First-principles data

TaNbCN in R3m, +1% (101̄0) biaxial strain | PBE | calculated E_gap: 0.00 eV
Y₄FePb₁₂ in Im3̄m | PBE | largest atomic spin magnetic moment: 2.380 Bohr magnetons
InGa2As2Sb in P3m1 | PBEsol (remark: without LO-TO splitting) | highest optical phonon frequency at Γ: 245 cm⁻¹
fluorite-type CoSi2 in Fm-3m, +1.6% biaxial strain in the (110) plane | PET-MAD-S 1.6 (machine-learned potential) | average volume per atom: 12.7 Å³ per atom; vs observed: unstrained CoSi2 (Fm-3m): volume = 12.87 Å³/atom (diffraction)
ordered MoS₀.₅SeTe₀.₅ in P2₁/m, -1.2% (001) biaxial strain | PBE+D3(BJ) (remark: doubtful) | CBM effective mass: 0.57 m0
ordered In₀.₅Ga₀.₅S in P6̄m2 | PBEsol+D3 | directional harmonic mean hole mass ⟨1/mh*⟩⁻¹: 0.332 m0
Sn4SSeTe2 in Pm | rev-vdW-DF2 (remark: doubtful: the gap is so narrow that the bands may be inverted) | directional harmonic mean hole mass ⟨1/mh*⟩⁻¹: 0.134 m0
ordered PbSi₁.₅Ge₂.₅ in I4̄m2 | r2SCAN | formation energy per atom: 0.18 eV/atom
SrSnS3 in R3m, at 6 GPa | HSE06@PBE | calculated minimum direct band gap: 1.348 eV
ordered In₀.₅Ga₀.₅Se, nanosheet | HSE06@PBE | calculated minimum direct band gap: 2.527 eV
Ga5P2As2Sb in Cm, -1% biaxial strain in the (001) plane | LDA | calculated E_gap: 0.45 eV
ordered Mg₀.₇₅Zn₀.₂₅O in Cmmm | SevenNet-l3i5 (machine-learned potential) | energy per atom referenced to the R3̄m structure: -2.87 meV per atom
TiO₂ in Fd3̄m | PBE+U | CBM effective mass: 1.14 m0; vs observed: TiO2 (anatase, I41/amd): electron mass = 1 m_e (smallest effective mass, slightly oxygen-deficient)
ZnSiO₃ in Imm2, -2.4% (100) biaxial strain | MACE-MPA-0 (machine-learned potential) | average volume per atom: 8.8 Å³ per atom; vs observed: unstrained ZnSiO3 (C2/c): volume = 11.05 Å³/atom (diffraction)
thiospinel CoNi₂S₄, -1% (100) biaxial strain | PBE | average DOS within approximately ±0.4 eV of the Fermi level: 0.546 states/eV per atom | E_strain: 1.877 meV per atom | average of the two in-plane principal stresses (tension taken as positive): -1.967 GPa
B2 TaRu in Pm3̄m | optB86b-vdW | average volume per atom: 15.7 Å³ per atom; vs observed: volume = 16.19 Å³/atom (diffraction)
CaLa₂TiO₆ in R3̄ | r2SCAN+rVV10 (remark: doubtful: it includes the strain energy of another functional's geometry) | formation energy per atom: -3.66 eV/atom
K6ZnSe4 in P63mc | revPBE | calculated minimum direct band gap: 2.020 eV
NbP in P-6m2 | r2SCAN (remark: doubtful: it includes the strain energy of another functional's geometry) | energy per atom referenced to the I41md structure: 6.84 meV per atom
AgLi3H8N4 in I-4, -1.5% biaxial strain in the (001) plane | PBEsol | lattice constant a: 4.802 Å | lattice parameter c: 11.20 Å | density: 2.479 g cm⁻³ | mean nearest-neighbor separation: 1.306 Å | shortest Ag–neighbor distance in the first coordination shell: 2.386 Å | distance from silver to the furthest atom in its first coordination sphere: 2.724 Å
LaAlNb₂O₈ in C2 | PBEsol (remark: doubtful) | directional harmonic mean hole mass ⟨1/mh*⟩⁻¹: 2.323 m0
NiSi₂ in Fm3̄m | r2SCAN | average volume per atom: 13.1 Å³ per atom; vs observed: volume = 13.17 Å³/atom (diffraction)
Sr₂SnTiO₆ in I4/m | r2SCAN | calculated E_gap: 3.60 eV
TiGeSiO₆ in P2, uniaxial strain ε = -2% along [010] | r2SCAN (remark: doubtful) | directional harmonic mean hole mass ⟨1/mh*⟩⁻¹: 2.806 m0
W₂MoCrN₄ in P3̄m1 | LDA (remark: doubtful) | average volume per atom: 9.4 Å³ per atom
ordered Cd₀.₂₅Zn₀.₇₅S₀.₅Se₀.₅ in P3m1, P = 2 GPa | Stillinger-Weber (force field) | average volume per atom: 21.8 Å³ per atom
ordered W₀.₅Mo₀.₅Se₂ in P6̄m2, +2% (0001) biaxial strain | PBE+D3(BJ) | frequency of the lowest Γ-point optical mode (negative values denote imaginary frequencies): 27.11 cm⁻¹
ilmenite NaBiO₃ in R3̄ | PBEsol | average volume per atom: 14.5 Å³ per atom; vs observed: volume = 14.30 Å³/atom (diffraction)
Pb3Zn3TeS2Se3 in P31m, on the lattice of Hg3Zn3TeS2Se3 | PBE | calculated minimum direct band gap: 0.749 eV
CdSe in Fm-3m | RPBE | average vF: 3.910 10⁵ m/s | Hill-averaged shear modulus GH: 25.47 GPa | aggregate Young's modulus Y (VRH): 65.94 GPa | relative energy vs. the wurtzite polymorph: 195.8 meV per atom; vs observed: CdSe (P63mc): shear modulus = 15.3 GPa, Young's modulus = 41 GPa (polycrystal, 298 K)
Li8GeO6 in P63cm, +3% uniaxial strain along [1-100] | LDA | lattice constant a: 5.498 Å | lattice parameter c: 10.43 Å | density: 2.778 g cm⁻³ | mean nearest-neighbor separation: 1.851 Å | shortest O–neighbor distance in the first coordination shell: 1.746 Å | distance from oxygen to the furthest atom in its first coordination sphere: 2.234 Å; vs observed: unstrained Li8GeO6 (P63cm): a = 5.501, c = 10.722 Å (diffraction)
LuInSi₂O₇ in C2 | PBEsol | average volume per atom: 12.3 Å³ per atom